At the PBEsol level, Fe2Co3Ni3 [Pmmm] (+1.5% (001) biaxial strain) shows a longest Fe–X distance (X = first-shell neighbor) of 2.507 angstrom and a strain along the (001) plane normal of -1.959 %. At the PET-OMat-S+D3(BJ) (machine-learned potential) level, Ga2AlSbAs2 [P3m1] (-2% [11-20] uniaxial strain) (remark: without LO-TO splitting) shows a highest optical phonon frequency at Γ of 366 1/cm. At the PET-OMat-S (machine-learned potential) level, BaPd2P2 [P4/mmm] shows a frequency of the lowest Γ-point optical mode (negative values denote imaginary frequencies) of 78.62 1/cm. At the MACE-MPA-0 (machine-learned potential) level, rutile titanium dioxide shows an enthalpy of formation of -3.18 eV/atom. Experiment gives it a formation enthalpy of -943.9 kJ/mol (298 K, CODATA review of thermochemical data). At the r2SCAN level, W3Ru2Si10 [C2/m] shows an average Ru-site bond length (10 nearest neighbors) of 2.587 angstrom. According to mBJ, Ga6AlSb2As5 [Cm] has a CBM effective mass of 0.07 m₀. At the PBE+D3(BJ) level, yttrium orthoaluminate [P3m1] shows a CBM effective mass of 0.39 m₀. At the PBEsol level, MnFe2Ni9 [P-3m1] (-1.5% (0001) biaxial strain) shows a D(E) averaged from about 0.4 eV below to about 0.4 eV above EF of 0.844 states/eV per atom, a spin polarisation in the vicinity of the Fermi level of -32.43 %, a highest spin moment of any atom of 3.119 μB, a strain energy Es of 7.313 meV per atom and an average in-plane stress (tensile positive) of -7.654 GPa. At the PBEsol level, GeSiO4 [Cmmm] shows a calculated direct band gap of 2.651 eV. At the PBEsol level, a two-dimensional crystal of PtSSe (biaxial in-plane strain ε = +3%) shows a valence band maximum below the vacuum level of 5.77 eV. At the HSE06@PBE level, matlockite-type SrFCl [P4/nmm] shows a calculated Eg of 7.39 eV. At the PBEsol level, HfTa4NbC6 [P3m1] (+2.4% [11-20] uniaxial strain) shows an a of 3.166 angstrom, a lattice parameter c of 15.39 angstrom, a crystal density of 13.08 g/cc, an average distance from each atom to its closest neighbor of 2.220 angstrom, a minimum first-shell coordination distance d_min of Hf of 2.263 angstrom and a longest Hf–X distance (X = first-shell neighbor) of 2.298 angstrom. According to PET-OMat-S (machine-learned potential), LiH [Fm-3m] has a V/N of 8.0 Å^3/atom. In experiments on LiH (Fm-3m), the volume is 8.45 Å³/atom (diffraction). According to PBEsol, CaIn2Si2 [P4mm] (+1% biaxial strain in the (001) plane) has a strain along the (001) plane normal of -0.627 %. According to r2SCAN, RuFe5Pt2 [Cmmm] has a D(E) averaged from about 0.2 eV below to about 0.2 eV above EF of 0.968 states/eV per atom, a spin polarisation in the vicinity of the Fermi level of -46.70 % and a highest spin moment of any atom of 3.089 μB. According to WC, rhombohedral BaTiO3 [R3m] (+3% biaxial strain in the (0001) plane) has a strain energy Es of 20.63 meV per atom and an average in-plane stress (tensile positive) of 8.343 GPa. At the PBE level, cotunnite-type strontium hydride [Pnma] (-2.4% (001) biaxial strain) shows a calculated Eg of 3.08 eV. According to PBE, PbSi [I-4m2] has a crystal density of 7.966 g/cc, an average distance from each atom to its closest neighbor of 2.902 angstrom, an a of 5.588 angstrom, a lattice parameter c of 3.142 angstrom and an average Si-site bond length (6 nearest neighbors) of 2.982 angstrom. According to r2SCAN, SiGe [Cm] (remark: doubtful: the gap is so narrow that the bands may be crossed or inverted) has a calculated direct band gap of 0.616 eV. At the r2SCAN level, Mn2PtNi [P4/mmm] (remark: not the ground state) shows a total magnetic moment per atom of 2.24 μ_B/atom. According to HSE06@PBE, Al3AsSb2 [P3m1] (sheared by +1.5% between the [0001] and [1-100] axes) has a calculated direct band gap of 1.049 eV. According to LDA, tetragonal barium peroxide [I4/mmm] has a CBM effective mass of 0.55 m₀. At the PBEsol level, wurtzite silicon carbide (-1.2% [1-100] uniaxial strain) shows a V/N of 10.3 Å^3/atom. In experiments on unstrained SiC (P63mc), the volume is 10.34 Å³/atom (diffraction). According to WC, trigonal tellurium [P3121] (+2.4% (0001) biaxial strain) (remark: doubtful: the gap is so narrow that the bands may be crossed or inverted) has a calculated Eg of 0.12 eV. Experiment gives unstrained Te (P3121) a band gap of 0.33 eV (0 K, direct). According to PW91, HfFeGe [P-62m] has a D(E) averaged from about 0.2 eV below to about 0.2 eV above EF of 0.576 states/eV per atom. According to PBE, cubic potassium niobate has a calculated direct band gap of 2.189 eV. At the PBE level, Sr2ZrSnO6 [I4/m] (+1% (110) biaxial strain) shows a V/N of 14.4 Å^3/atom. According to GFN1-xTB (tight binding), In3GaN4 [Pm] (-2% (001) biaxial strain) has a strain energy Es of 5.807 meV per atom and an average in-plane stress (tensile positive) of -2.867 GPa. According to LDA, AgGeF6 [P-1] (at the lattice parameters of AgSnF6) (remark: doubtful) has a D(E) averaged from about 0.2 eV below to about 0.2 eV above EF of 1.008 states/eV per atom. According to PBE, Ta6CN2 [P312] (+1.6% (10-10) biaxial strain) has a D(E) averaged from about 0.2 eV below to about 0.2 eV above EF of 0.313 states/eV per atom, a strain energy Es of 11.27 meV per atom and an average in-plane stress (tensile positive) of 7.955 GPa. At the HSEsol level, manganese disulfide [Pnnm] shows a highest spin moment of any atom of 1.384 μB. In the lab, MnS2 (pyrite, Pa-3) shows an ordered moment of 5 μB (for Mn). At the PBEsol level, chalcopyrite zinc germanium arsenide [I-42d] (-1.5% biaxial (110) strain at constant perpendicular cell length) shows a hole effective mass (harmonic mean over directions) of 0.063 m₀, a strain energy Es of 5.579 meV per atom and an average in-plane stress (tensile positive) of -2.678 GPa. Experiment gives unstrained ZnGeAs2 (chalcopyrite, I-42d) a hole mass of 0.4 m_e.